Computed values

r2SCAN predicts that AlB3N3P [No. 44] (under 6 GPa) has a calculated smallest direct gap of 2.347 eV.

RPBE gives NaBH4 [P42/nmc] a calculated smallest direct gap of 7.121 eV.

HSE03 predicts that BiSbSe2Te [No. 160] has a calculated smallest direct gap of 0.592 eV. Measurements on BiSbSe2Te (tetradymite solid solution, R-3m) find a band gap of 0.3 eV (77 K, scanning tunneling spectroscopy).

optB88-vdW gives barium lead tin oxide (BaPbSn2O6) [No. 38] (under biaxial strain of +3% in the (001) plane) (remark: doubtful: the gap is so narrow that the bands may be crossed or inverted) a calculated smallest direct gap of 0.673 eV.

PBE0 predicts that ordered Sc0.5Al0.5N [No. 156] (constrained to the AlGaN2 lattice) has a calculated smallest direct gap of 5.071 eV.

LDA predicts that magnesium scandium gallium oxide (MgScGaO4) [No. 160] (+1.6% biaxial strain parallel to (0001), zero out-of-plane strain) has a calculated smallest direct gap of 3.068 eV.

HSE06 predicts that bismuth indium gallium oxide (BiInGa2O6) [No. 146] has a calculated smallest direct gap of 3.645 eV.

r2SCAN predicts that ordered ZnSe0.5Te0.5 [No. 6] (under biaxial strain of -0.75% in the (001) plane) has a calculated smallest direct gap of 1.508 eV. Experiment gives unstrained ZnSe0.5Te0.5 (alloy, F-43m) a band gap of 2.3 eV.

PBE0@PBE predicts that ZrSi5N8 [I-4] has a calculated smallest direct gap of 5.493 eV.

GLLB-SC gives cadmium bismuth telluride (CdBi4Te7) [No. 164] (under 4 GPa) a calculated smallest direct gap of 0.572 eV.

PBEsol predicts that ordered Hg0.5Zn0.5S [No. 156] (under biaxial strain of +1% in the (11-20) plane) has a calculated smallest direct gap of 0.303 eV.

PBE0@PBE predicts that Li3AlAs2Mo2O14 [No. 2] (uniaxial strain ε = +2.4% along [001]) has a calculated smallest direct gap of 5.453 eV.